First-principles data

Formula	Symmetry	Case	measured	Theory	Remark	Maximum zone-center phonon frequency (no LO-TO splitting) [cm-1]
TiSiO4	P2	-	-	rigid-ion Morse (force field)	without LO-TO splitting	1028
OsAl$_2$	I4/mmm	+1.6% biaxial strain in the (001) plane, other dimensions held	-	PBEsol	without LO-TO splitting	453
CuInS$_2$ (copper indium sulfide)	P3m1	-	CuInS2 (I-42d): highest zone-centre phonon = 328 cm⁻¹ (infrared spectroscopy)	PET-MAD-S 1.6 (machine-learned potential)	without LO-TO splitting	345
Mg$_2$N$_2$O$_7$	C2/m	-	-	MACE-MPA-0+D3(BJ) (machine-learned potential)	without LO-TO splitting	1089
SnSiO$_4$	Cmmm	-	-	PBE	without LO-TO splitting	802
2H-copper gallium oxide	P6$_3$/mmc	+2% biaxial strain in the (0001) plane	unstrained CuGaO2 (rhombohedral delafossite, R-3m): highest zone-centre phonon = 729 cm⁻¹ (Raman spectroscopy)	PET-OMAD-S+D3(BJ) (machine-learned potential)	without LO-TO splitting	755
α-tantalum hemicarbide	P$\bar{3}$m1	-2.4% biaxial strain in the (0001) plane	-	PET-MAD-S 1.6 (machine-learned potential)	without LO-TO splitting	628
Ca$_2$ZrSnO$_6$	I4/m	-	-	rigid-ion Morse (force field)	without LO-TO splitting	929